Computed values

1. GePdSe<sub>4</sub>, neutral Ge vacancy (V<sub>Ge</sub>) in a sheet, 36-atom supercell: r2SCAN thickness excluding van der Waals radii 3.149 Å, mean outward relaxation of the nearest neighbours around the defect -0.329 Å, largest displacement magnitude among host-lattice atoms 1.214 Å
2. CaO<sub>4</sub>Sb (100) (No. 2), d<sub>slab</sub> = 15.4 Å: r2SCAN γ<sub>surf</sub> 1.30 J m-2
3. AlN<sub>3</sub>Sc<sub>2</sub> (No. 11): PET-MAD-S 1.6 (machine-learned potential) E<sub>f</sub> -1.91 eV per atom
4. CuPt-ordered GaP<sub>0.5</sub>As<sub>0.5</sub>, neutral antisite Ga on the As sublattice (Ga<sub>As</sub>), 28-atom simulation cell, with respect to the elemental phases: r2SCAN formation enthalpy 2.55 eV
5. Ga5As4Sb (I-4m2), (100) surface, 4.1 Å film: PBEsol γ<sub>surf</sub> 0.54 J m-2
6. C<sub>4</sub>MoSiW<sub>2</sub> (No. 156), B replacing C (B<sub>C</sub>) (next to 3 Mo and 1 W), sublattice concentration 1/16: r²SCAN+SOC mean density of states in a window of roughly ±0.4 eV centred on E<sub>F</sub> 0.451 states/eV per atom
7. gamma-CuTi-type AgTi: PBEsol atomic volume 16.6 Å3/atom; vs experiment: AgTi (P4/mmm): volume 17.17 Å³/atom (diffraction)
8. TiGa6 (P63/mmc), neutral Ti-on-Ga antisite (site 1 of 2), 28-atom cell: r²SCAN+D3(BJ)-ATM+SOC (remark: doubtful: the average over energy may be far from the value at the Fermi level itself, and can even change the other way) mean density of states in a window of roughly ±0.4 eV centred on E<sub>F</sub> 0.374 states/eV per atom
9. IrNi<sub>3</sub>Pd<sub>2</sub> (No. 38): PBEsol magnetic moment per atom 0.52 μB per atom
10. Ir<sub>2</sub>Si<sub>2</sub>TaZr (No. 11), Ge replacing Si (Ge<sub>Si</sub>) (9-fold site), sublattice concentration 1/8: HSEsol (remark: doubtful: the cell isn't fully relaxed) mean density of states in a window of roughly ±0.4 eV centred on E<sub>F</sub> 0.354 states/eV per atom
11. AuO (No. 14): HSE06 calculated E<sub>gap</sub> 0.95 eV
12. Ti3ZnCN (P-3m1), B substituting for C, 1 in 8: r2SCAN cell parameter a 3.055 Å, c-axis lattice parameter 18.23 Å, mean dopant–neighbour distance over the 6 closest atoms 2.168 Å, per-atom volume change ΔV/V<sub>0</sub> 0.576 %
13. Mg3Cd3S2Te4 (P1), P substituting for S (next to 2 Cd and 2 Mg), 1 in 6: r2SCAN calculated largest energy gap near the Fermi level 1.143 eV, calculated electronic gap between occupied and empty levels 0.258 eV
14. In<sub>2</sub>OSc<sub>4</sub> (No. 139), neutral antisite Sc on the In sublattice (Sc<sub>In</sub>), 35-atom simulation cell, with respect to the elemental phases: r²SCAN+D3(BJ) formation enthalpy 3.03 eV
15. N<sub>6</sub>ScY<sub>2</sub>Zr<sub>3</sub> (No. 12): r2SCAN cell parameter a 5.701 Å, lattice parameter b 9.876 Å, c-axis lattice parameter 5.737 Å
16. Rh<sub>2</sub>Y<sub>2</sub>Zn (100) (No. 15), d<sub>slab</sub> = 19.1 Å: r2SCAN mean nearest-neighbour (NN) spacing 2.650 Å, slab thickness between the outermost nuclei 17.40 Å, closest atom–atom distance 2.533 Å